MnS2 (No. 166) by TM -> net spin moment 0.98 Bohr magnetons per atom
SrCaAg2F8 (No. 97) by r2SCAN -> ΔE_f -2.77 eV per atom
V5Ge3 (No. 193) by r2SCAN (remark: doubtful) -> mean atomic volume 14.1 A^3/atom [experimental value: volume = 14.23 Å³/atom (diffraction)]
NbW2AgAl5 (C2), +1% biaxial strain in the (100) plane by WC -> DOS near E_F (about ±0.2 eV) 0.546 states/eV per atom
Nb3AlN2 (No. 194) by SevenNet-l3i5 (machine-learned potential) -> mean atomic volume 13.2 A^3/atom
Ge2Sn2S5Se3 (No. 156), at 2 GPa by HSE06+D3 -> a-axis lattice constant 3.564 Å, c-axis lattice parameter 23.20 Å, volumetric mass density 5.073 g/cm3, mean nearest-neighbour (NN) spacing 2.510 Å, ⟨d_NN⟩ (Ge site, 6-fold coordination) 2.485 Å
LaIrSbO6 (No. 163) by HSE06 -> largest atomic spin magnetic moment 0.756 μ_B
MgNi4Zn3 (No. 123), on the lattice of MgPd4Zn3 by r2SCAN -> mean nearest-neighbour (NN) spacing 2.621 Å, ⟨d_NN⟩ (Ni site, 12-fold coordination) 2.746 Å
CaAg2Ga3 (P6/mmm), on the lattice of SrAg2Ga3 by r2SCAN -> mean nearest-neighbour (NN) spacing 2.829 Å, ⟨d_NN⟩ (Ca site, 18-fold coordination) 3.463 Å
K2Zr2O5 (No. 12), on the lattice of K2Ti2O5 by r2SCAN -> optical transition energy (median) 9.534 eV
Hf4Ni3Zn (P4/mmm) by SevenNet-l3i5 (machine-learned potential) (remark: without LO-TO splitting) -> top zone-centre optical mode 152 cm⁻¹
Ti2Fe2Rh2InAl (P-4m2) by r2SCAN -> G_Hill 116.1 GPa, VRH Young's modulus 292.4 GPa, elastic stiffness coefficient c11 355.7 GPa, elastic stiffness coefficient c12 116.6 GPa, elastic stiffness coefficient c13 132.7 GPa, elastic stiffness coefficient c33 344.3 GPa
NiBiNO (P4/nmm), at 6 GPa by HSE06 -> DOS near E_F (about ±0.2 eV) 0.113 states/eV per atom
AuIn2AsS2 (No. 119), on the lattice of AgIn2AsS2 by r2SCAN -> mean nearest-neighbour (NN) spacing 2.547 Å, ⟨d_NN⟩ (Au site, 4-fold coordination) 2.529 Å
W3Mo2 (Fmmm) by r2SCAN -> DOS near E_F (about ±0.2 eV) 0.468 states/eV per atom
MgCd5S4Te2 (No. 156) by PBEsol -> G_Hill 14.36 GPa, VRH Young's modulus 39.43 GPa, elastic stiffness coefficient c11 71.79 GPa, elastic stiffness coefficient c12 43.49 GPa, elastic stiffness coefficient c13 38.16 GPa, elastic stiffness coefficient c33 81.43 GPa
CaMgLa2O5 (No. 71) by PBEsol -> mean atomic volume 14.5 A^3/atom
Pt3Ni3Cd2 (No. 47) by PBEsol -> K_0 195 GPa
Lu3CP (Cmcm) by PBEsol -> ΔE_f -0.86 eV per atom
Cu2Ni3Sn2 (No. 12), at 9 GPa by PBEsol -> DOS near E_F (about ±0.2 eV) 0.576 states/eV per atom
ZnAl2Se4 (No. 166) by r2SCAN+D3(BJ) -> hole effective mass m_h* harmonically averaged over directions 0.688 m_e
NiAgPd2In2 (No. 156) by HSE06 (remark: without LO-TO splitting) -> top zone-centre optical mode 186 cm⁻¹
LaFCl2 (No. 160), at 2 GPa by HSE06+D3 (remark: doubtful: two programs disagree under rev-vdW-DF2) -> calculated minimum direct band gap 6.152 eV
FeGa2 (P4/mmm) by RPA@PBEsol (remark: not the ground state; doubtful: it includes the strain energy of another functional's geometry) -> ΔE_f -0.18 eV per atom
CsRbK2Pt2Te4 (No. 5), -1% biaxial strain in the (010) plane by PET-OMat-S (machine-learned potential) -> strain energy per atom 1.474 meV atom⁻¹, mean in-plane stress (negative in compression) -0.659 GPa
In2Si2O7 (No. 227), at 5 GPa by PBEsol -> mean atomic volume 9.4 A^3/atom [experimental value: In2Si2O7 (C2/m) at ambient pressure: volume = 11.89 Å³/atom (300 K, diffraction)]
PbMg2SeTe2 (No. 8) by optB86b-vdW (remark: doubtful: it includes the strain energy of another functional's geometry) -> ΔE_f -0.72 eV per atom
F (I4/m), at 2 GPa by r2SCAN+D3(BJ) -> hole effective mass m_h* harmonically averaged over directions 4.577 m_e
In2Ga2PSb3 (No. 156), -2.4% biaxial strain in the (0001) plane by HSE06 -> mean atomic volume 28.6 A^3/atom
MnSn6 (No. 63), at 1 GPa by PBEsol -> calculated band-gap energy 0.00 eV
Pb5GeO8 (No. 2), +2% biaxial strain in the (001) plane by HSE06+BSE -> E_B of the lowest-lying direct exciton 0.413 eV, n_BSE(589 nm) 2.753
Ni3Au2AgIn2 (No. 38) by PET-OMat-S (machine-learned potential) -> ΔE_f 0.00 eV per atom